cubic CrFe4Ir in F-43m, neutral oxygen interstitial defect (O_i), supercell of 24 atoms
functional: DFT (PBEsol)
remark: doubtful: the cells may differ in a second way, such as a distortion that only some of them made, so their differences needn't come from the stated change
electronic density of states near the Fermi level (within about 0.4 eV): 1.178 states/eV per atom
spin polarization around the Fermi energy: -0.44 %
total spin magnetic moment of the cell: 2.744 Bohr magnetons
largest local spin magnetic moment μ_spin: 1.396 Bohr magnetons

rhombohedral CuK2Rb3Sb2 in R-3m, calcium on the rubidium site (Ca_Rb) (next to 3 Cu, 4 K, 4 Rb and 3 Sb), sublattice concentration 1/12
functional: M06-SX
calculated widest band gap in the vicinity of the Fermi level: 0.821 eV
total spin magnetic moment of the cell: 1 Bohr magnetons
largest local spin magnetic moment μ_spin: 0.033 Bohr magnetons

CaTi2O4-type magnesium aluminium oxide, carbon on the oxygen site (C_O) (next to 3 Al), C doping level: 4.17%
functional: DFT (r2SCAN)
total spin magnetic moment of the cell: 2 Bohr magnetons
largest local spin magnetic moment μ_spin: 1.067 Bohr magnetons

hexagonal PoTi in P6_3/mmc, (10-10) face, t_film = 12.9 Å
functional: DFT (r2SCAN)
surface energy: -0.1 J m-2

Al5NP3As in Imm2, (010) surface, 7.5 Å film
functional: hybrid DFT (HSE06)
valence band maximum below the vacuum level: 5.7 eV

tetragonal NiPt2 in I4/mmm, (001) face, t_film = 16.5 Å
functional: hybrid DFT (HSE06)
electronic density of states near the Fermi level (within about 0.2 eV): 0.365 states/eV per atom
spin polarization around the Fermi energy: -21.77 %
largest local spin magnetic moment μ_spin: 1.359 Bohr magnetons

SnBr2 in Pnma
functional: GW (G₀W₀@r²SCAN)
calculated widest band gap in the vicinity of the Fermi level: 3.491 eV
calculated highest occupied to lowest unoccupied eigenvalue gap: 3.491 eV
observed: band gap 3.4 eV (powder, 300 K, diffuse reflectance)

cubic tetracobalt nitride in Pm-3m, silicon on the cobalt site (Si_Co) (12-fold site), sublattice concentration 1/28
functional: DFT (PBEsol)
electronic density of states near the Fermi level (within about 0.4 eV): 1.174 states/eV per atom
spin polarization around the Fermi energy: -65.09 %
total spin magnetic moment of the cell: 38.28 Bohr magnetons
largest local spin magnetic moment μ_spin: 1.911 Bohr magnetons

Heusler TiPd2Sn in Fm-3m, (110) surface, 4.5 Å film
functional: DFT (r2SCAN)
electronic density of states near the Fermi level (within about 0.2 eV): 0.892 states/eV per atom

CrCu2S4, gold on the copper site (Au_Cu) in a sheet, sublattice concentration 1/8
functional: hybrid DFT (HSE06)
calculated widest band gap in the vicinity of the Fermi level: 1.072 eV
calculated highest occupied to lowest unoccupied eigenvalue gap: 1.072 eV

TiCu2Sb in P4/mmm
functional: hybrid DFT (HSE06)
electronic density of states near the Fermi level (within about 0.4 eV): 0.350 states/eV per atom

monoclinic S3Se4TeTi2Zr2 in Pm
functional: DFT-LDA
calculated Eg: 0.0 eV

MoP in P-6m2, F substituting for P, 12.5% F
functional: DFT (PBEsol)
electronic density of states near the Fermi level (within about 0.4 eV): 0.447 states/eV per atom

hexagonal Ag7Au4 in P-6m2, neutral gold-site vacancy (V_Au) (10-fold site), supercell of 33 atoms
functional: HSE12s
electronic density of states near the Fermi level (within about 0.4 eV): 0.238 states/eV per atom

tetragonal Mg12Sc in I4/mmm
functional: DFT-LDA
electronic density of states near the Fermi level (within about 0.4 eV): 0.492 states/eV per atom

FeCu4Se4 in I-42m
functional: rMS-RPBEl
calculated Eg: 0.0 eV

monoclinic SSe3TaW in Cm, antimony on the selenium site (Sb_Se) (site 1 of 6), sublattice concentration 1/12
functional: r²SCAN+D3(BJ)
substitution energy E_sub: 2.1 eV

tetragonal MoTa3 in P4/nmm
functional: DFT (r2SCAN)
formation enthalpy: -0.1 eV atom⁻¹

monoclinic LaRuSi2 in P2_1/m, platinum on the ruthenium site (Pt_Ru), sublattice concentration 1/8
functional: DFT (r2SCAN)
substitution energy E_sub: -0.6 eV

monoclinic Mo4NbTa2W2 in C2/m, (100) face, t_film = 6.4 Å
functional: DFT (r2SCAN)
mean nearest-neighbour (NN) spacing: 2.640 angstrom
slab thickness d between the centres of the outermost atoms: 5.334 angstrom
minimum distance between any two atoms: 2.542 angstrom

SnO in Pca21, sheet, 2 layers
functional: hybrid DFT (HSE06)
valence band maximum below the vacuum level: 5.6 eV
observed: SnO (P4/nmm): ionisation energy 4.65 eV (film, p-type, measured in air, photoelectron spectroscopy in air)

MgCoGe in P4/nmm, (100) surface, 13.4 Å film
functional: HISS
vacuum work function: 4.2 eV

Hf8C5N3 in R-3m, neutral C vacancy (site 2 of 3), 32-atom cell
functional: SCAN+rVV10
electronic density of states near the Fermi level (within about 0.4 eV): 0.213 states/eV per atom

trigonal Bi2CaZn2 in P-3m1, (10-11) face, t_film = 7.0 Å
functional: r²SCAN+SOC
vacuum work function: 3.9 eV

tetragonal AlCaGePt2 in P4/nmm, neutral calcium-on-aluminum antisite defect (Ca_Al), supercell of 30 atoms
functional: DFT (r2SCAN)
average nearest-neighbor outward relaxation at the defect site: 0.183 angstrom
largest displacement of a host atom: 0.191 angstrom

orthorhombic dicobalt nitride in Pnnm, (100) face, t_film = 8.4 Å
functional: MACE-MPA-0 (machine-learned potential)
surface energy: 1.5 J m-2

tetragonal N2TeU2 in I4/mmm, (101) face, t_film = 3.7 Å
functional: DFT (PBEsol)
mean nearest-neighbour (NN) spacing: 2.305 angstrom
slab thickness d between the centres of the outermost atoms: 1.938 angstrom
minimum distance between any two atoms: 2.124 angstrom

Mo3Si4 in I4/mmm
functional: DFT (r2SCAN)
lattice parameter a: 3.184 angstrom
unit-cell edge length c: 18.88 angstrom

rhombohedral Ag3Al6Ga2 in R-3m, neutral aluminum-site vacancy (V_Al) (next to 9 Al and 3 Ga), supercell of 44 atoms
functional: DFT (r2SCAN)
average nearest-neighbor outward relaxation at the defect site: -0.058 angstrom
largest displacement of a host atom: 0.131 angstrom

orthorhombic LaTe4Y3 in Cmmm, neutral nitrogen interstitial defect (N_i), supercell of 48 atoms
functional: hybrid DFT (HSE06)
electronic density of states near the Fermi level (within about 0.4 eV): 0.487 states/eV per atom

tetragonal CaMg3Sr2 in P4/mmm, (110) face, t_film = 5.7 Å
functional: hybrid DFT (HSE06)
electronic density of states near the Fermi level (within about 0.2 eV): 0.815 states/eV per atom

Hf3ZrO8 in C2/m, V substituting for Hf (site 1 of 2), 1 in 12
functional: DD-r²SCANH
calculated widest band gap in the vicinity of the Fermi level: 4.120 eV
calculated highest occupied to lowest unoccupied eigenvalue gap: 4.120 eV
total spin magnetic moment of the cell: 1 Bohr magnetons
largest local spin magnetic moment μ_spin: 0.893 Bohr magnetons